formula & space group & case & functional & volume [Å³ per atom] & observed \\
\hline
rhombohedral Pb4Se5Zn & R-3m & - & HSE06 & 27 & - \\
tetragonal TlY2Zn2 & P4/mbm & - & PET-OMAD-S (machine-learned potential) & 22 & - \\
monoclinic NiPt & P2/m & [001] axis strained uniaxially by +1% & PBEsol & 13 & - \\
rhombohedral BiSb & R3m & - & HSE06 & 33 & - \\
monoclinic In2ScSe2Si & C2/c & at 1 gigapascals & SOGGA11 & 23 & - \\
monoclinic Pt2S8SnZr & C2/m & - & PET-OMat-S (machine-learned potential) & 22 & - \\
monoclinic S3Se3Sn4Zn2 & C2/m & - & r2SCAN & 24 & - \\
MnBPb & P21/m & - & PET-OMat-S (machine-learned potential) & 17 & - \\
tetragonal Ga5N4P & I-4m2 & - & PBEsol & 13 & - \\
monoclinic C2H5F6N2Bi & P21/c & - & r2SCAN+D4 & 11 & - \\
cubic Cs2F6GaLi & Fm-3m & - & HSE06 & 16 & Cs2F6GaLi (P-3m1): volume = 17.20 Å³/atom (diffraction) \\
orthorhombic Ga2Ru & Fddd & +0.5% (001) biaxial strain & MS1 & 14 & - \\
orthorhombic AsCu3Te4 & Pmn21 & - & r2SCAN & 26 & - \\
trigonal F6MgSrZn & P312 & - & HSE06 & 14 & - \\
tetragonal Al3Cr4Ta & P4/mmm & - & rVV10 & 14 & - \\
orthorhombic Ca3NP2Sc & Immm & - & r2SCAN & 21 & - \\
Sb2Si3S9 & P63/m & +1% biaxial strain in the (0001) plane & rev-vdW-DF2 & 26 & - \\
AuCd2AlTe4 & I-42m & - & PBEsol & 32 & - \\
LaY2ScP4 & Imma & Imma order with 62% unlike pairs & PET-OMat-S (machine-learned potential) & 23 & - \\
orthorhombic AuPd3 & Cmmm & at 3 gigapascals & OFR2 & 15 & - \\
tetragonal CrO6Sn2 & P42/mnm & [110] axis strained uniaxially by -0.8% & PBEsol & 11 & - \\
Ac2HfN2S2 & I4/mmm & +1.5% uniaxial strain along [001] & PBEsol & 20 & - \\
monoclinic Cu2GeHgSe3Te & Cm & - & r2SCAN & 25 & - \\
trigonal O2SbTi3 & P-3m1 & - & HSE06 & 13 & - \\